trigonal BaZnS2O8 (P-3) by HSE06 hybrid DFT => computed smallest valence-to-conduction band gap at the same k-point 7.600 eV, harmonic average of the effective mass of holes over crystal directions 1.885 m_0
monoclinic CdAl4Se7 (C2/c) by evGW0@r2SCAN => computed smallest valence-to-conduction band gap at the same k-point 2.304 eV
tetragonal Pb4CdS3Se2 (I4/mmm), ε_[001] = -2.4%, uniaxial by evGW0@r2SCAN => computed smallest valence-to-conduction band gap at the same k-point 0.963 eV
keatite (SiO2), ε_[110] = -3%, uniaxial by HSE06 hybrid DFT => computed smallest valence-to-conduction band gap at the same k-point 7.501 eV; vs measured: unstrained SiO2 (P42/mnm): optical gap 8.75 eV (single crystal, 290 K, optical absorption threshold)
trigonal ordered Be2ZnSe2.5Te0.5 (P3m1), (0001)-plane biaxial strain: +1% by TASK => computed smallest valence-to-conduction band gap at the same k-point 3.240 eV
AgAsF4 (Pmn21) by DFT-LDA => computed smallest valence-to-conduction band gap at the same k-point 2.175 eV
monoclinic ordered Cs0.5Rb0.5O (C2/c) by GW (G₀W₀@r2SCAN) => computed smallest valence-to-conduction band gap at the same k-point 3.705 eV
monoclinic KLiZn3O4 (Cm), (001)-plane biaxial strain: +0.5% by HSE06 hybrid DFT => computed smallest valence-to-conduction band gap at the same k-point 3.330 eV